Within PBEsol, Cu₃IrN in Pm3̄m is found to have a density of states N(E) averaged over approximately EF ± 0.2 eV of 0.729 states/eV per atom.
LaVO2S in P4/mmm (at 8 GPa) was studied in r2SCAN (remark: doubtful), where its magnetization M equals 0.37 Bohr magnetons per atom.
Mg3ZrHf2O9 in P4/mmm was studied in SevenNet-0 (machine-learned potential) (remark: without LO-TO splitting), where its highest-frequency Γ mode without LO–TO splitting equals 843 1/cm.
Within SevenNet-0 (machine-learned potential), SnZnLu in Ima2 (remark: doubtful: it relaxed to a cell whose proportions differ from the given one's by over 8%) is found to have a formation enthalpy of -0.44 eV per atom.
Within PBE, LiIn3 in P63/mmc is found to have a mean atomic volume of 23.9 Å3/atom.
Within r2SCAN, MnLiAs in P4/nmm is found to have a mean atomic volume of 18.1 Å3/atom. In experiments on it, the volume is 18.72 Å³/atom (diffraction).
Zn₂MgTe₃ in P6₃mc was studied in PBEsol, where its me* equals 0.10 m0.
Within r2SCAN, MnCrO₄ in Cmmm (at 5 GPa) is found to have a density of states N(E) averaged over approximately EF ± 0.2 eV of 0.203 states/eV per atom, a near-EF spin polarization of -98.58 % and a largest atomic spin magnetic moment of 2.597 Bohr magnetons.